Q: What does r2SCAN+D3(BJ) give for WMo$_2$ (C2/m, monoclinic) (+5.4% shear strain between [010] and [001])?
A: The mean density of states in a window of roughly ±0.2 eV centred on E$_F$ is 0.505 states/eV per atom.

Q: What does GGA-PBEsol give for Ge$_3$SiO$_8$ (R$\bar{3}$, rhombohedral) (+2.4% biaxial strain in the (0001) plane)?
A: The electron effective mass is 0.17 m_e.

Task: estimate the PBE+D3(BJ) result for gamma-GaSe (-0.75% biaxial strain in the (0001) plane).
Answer: minimum optical phonon frequency ω$_{min}$ at the Γ point (imaginary modes negative) 55.07 cm-1

Task: estimate the GGA-PBE result for TiCuAl$_4$ (Amm2, orthorhombic) (+1% biaxial strain in the (001) plane, other dimensions held).
Answer: mean distance to the closest neighbouring atom 2.746 angstrom, minimum first-shell distance around Ti 2.791 angstrom and distance from Ti to its farthest first-shell neighbor 2.880 angstrom

Q: What does rSCAN give for cubic perovskite BaZrO$_3$?
A: The calculated electronic band gap is 3.84 eV.
Measurements on it find a band gap of 5.0 eV (perovskite, powder, optical spectroscopy).

Task: estimate the MS2 result for BaPbZr$_2$O$_6$ (P4mm, tetragonal).
Answer: calculated electronic band gap 3.25 eV

Task: estimate the PET-OMAD-S (machine-learned potential) result for a sheet of PtTe$_2$.
Answer: average in-plane Young's modulus of the sheet 44.85 N/m

Task: estimate the GGA-PBE result for Sc$_2$BN$_3$ (P$\bar{3}$m1, trigonal) (remark: doubtful: it includes the strain energy of another functional's geometry).
Answer: enthalpy of formation -0.72 eV atom⁻¹

Q: What does PBE+U give for Mg2TiMnO6 (P4/mmm) (remark: not the ground state)?
A: The highest spin moment of any atom is 3.035 μB.

Task: estimate the SCAN result for InAl$_2$As$_2$Sb (Imm2, orthorhombic).
Answer: calculated lowest direct bandgap 0.869 eV

Q: What does LDA give for Ag$_2$Ni$_3$SbO$_8$ (R$\bar{3}$m, rhombohedral)?
A: The net magnetic moment μ is 0.21 Bohr magnetons per atom.

Q: What does Tersoff (force field) give for SiGe (P-3m1) (+2.4% biaxial strain in the (11-20) plane)?
A: The elastic strain energy is 13.34 meV atom⁻¹ and the mean in-plane normal stress in the tension-positive convention is 4.036 GPa.